DFT results

compound; symmetry; case; theory; longitudinal wave speed cL in a polycrystal [km s⁻¹]; polycrystalline transverse sound velocity [km s⁻¹]; Debye temperature from elastic constants [K]; expt.
cubic CoGe; -; -; r2SCAN; 5.689; 3.091; 448.1; Debye temperature = 403 K (calorimetric, T^3 term of the low-temperature heat capacity)
Rb2TeCl6; Fm-3m; -; MACE-MPA-0 (machine-learned potential); 2.120; 1.176; 121.4; -
Ca3NP; Pm-3m; -; MACE-MPA-0 (machine-learned potential); 7.191; 4.315; 512.6; -
rock-salt ThC; Fm-3m; -; MACE-MPA-0 (machine-learned potential); 4.591; 2.467; 307.1; Debye temperature = 262 K (calorimetric, heat capacity)
La2ScGaO6; Fm-3m; -; MACE-MPA-0 (machine-learned potential); 6.027; 2.602; 375.6; -
cubic perovskite NbBaO3; Pm-3m; -; PET-OMAD-S (machine-learned potential); 6.636; 3.661; 509.1; -
Al6PAs5; Cm; -; PBEsol; 6.062; 3.405; 400.0; -
Pt3Mn; Pm-3m; using the MnNi3 cell parameters; PET-OMat-S (machine-learned potential); 7.263; 3.474; 519.1; -
RuHf; Pm-3m; using the HfCo cell parameters; CHGNet 0.3.0 (machine-learned potential); 4.892; 1.684; 227.2; -
PbSe; Fm-3m; using the SnSe cell parameters; PBEsol; 3.662; 1.960; 219.5; unstrained PbSe (Fm-3m): longitudinal speed of sound = 3.2 km/s (300 K, ultrasonic pulse-echo), transverse speed of sound = 1750 m/s (300 K, ultrasonic pulse-echo), Debye temperature = 138 K (200 K, calorimetric)
2H-Ag; -; hexagonal close-packed starting structure; PBE; 3.580; 1.675; 214.9; "Ag (Fm-3m): longitudinal speed of sound = 3.65 km/s (polycrystal, 295 K), transverse speed of sound = 1.59 km/s (293 K, isotropic solid); Ag (phase not stated): Debye temperature = 230 K (1 to 10 K, calorimetric, low-temperature limit)"
zinc-blende SiGe; F-43m; -; LDA; 6.454; 3.922; 470.7; -